DFT results

DFT-PBE run on YAl2Si2 in P-3m1, trigonal, -1.2% uniaxial strain parallel to [1-100] finished: volume = 20.0 Å³/atom [experiment: unstrained YAl2Si2 (P-3m1): volume 20.06 Å³/atom (diffraction)]
r²SCAN+D3(BJ)-ATM run on Mg2Cd2CaZnO6 in Cm, monoclinic finished: theoretical band gap = 1.77 eV
DFT-PBEsol run on Cu in Fm-3m finished: bulk modulus = 172 GPa [experiment: bulk modulus 139 GPa (single crystal, from elastic constants)]
GFN1-xTB (tight binding) run on HfTi3N4 in R-3m, +1% uniaxial strain along [0001] finished: volume = 9.5 Å³/atom
SevenNet-l3i5 (machine-learned potential) run on alpha-lithium gallate finished: volume = 9.2 Å³/atom [experiment: LiGaO2 (Pna21): volume 10.75 Å³/atom (diffraction)]
SevenNet-0+D3(BJ) (machine-learned potential) run on Pb3ZrTi2O9 in Pmm2, +2% biaxial strain in the (001) plane, other dimensions held finished: energy relative to the unstrained cell = 9.512 meV/atom, mean in-plane stress, positive in tension = 5.255 GPa
DFT-PBEsol run on CuIn4 in C2/m, monoclinic, at 6 gigapascals finished: density of states within about 0.2 eV of the Fermi level = 0.406 states/eV per atom
DFT-PBE run on lithium calcium germanate in I-42m, tetragonal, ε_biax = -1.5% in the (001) plane, all other strains zero (remark: doubtful) finished: hole mass (harmonic mean over directions) = 3.518 m_e
WC run on wurtzite zinc sulphide in P63mc, hexagonal, (0001)-plane biaxial strain: -2.4% finished: energy relative to the unstrained cell = 10.32 meV/atom, mean in-plane stress, positive in tension = -3.576 GPa
GFN1-xTB (tight binding) run on WMoS2Se2 in P3m1, trigonal, (0001)-plane biaxial strain: +1% finished: volume = 18.5 Å³/atom
DFT-PBEsol run on Hf3ZrO8 in Amm2, orthorhombic, +1.6% uniaxial deformation along [100], cell otherwise fixed finished: theoretical band gap = 4.20 eV
DFT-PBEsol run on BaAg2TiSe4 in I222, orthorhombic, (010)-plane biaxial strain: -1% finished: volume = 25.8 Å³/atom